C18H18N4NiO6 (P-1): theory against experiment

Volume: expt.: 9.58 Å³/atom (295 K, diffraction) | calculated: r2SCAN+rVV10 9.19 Å³/atom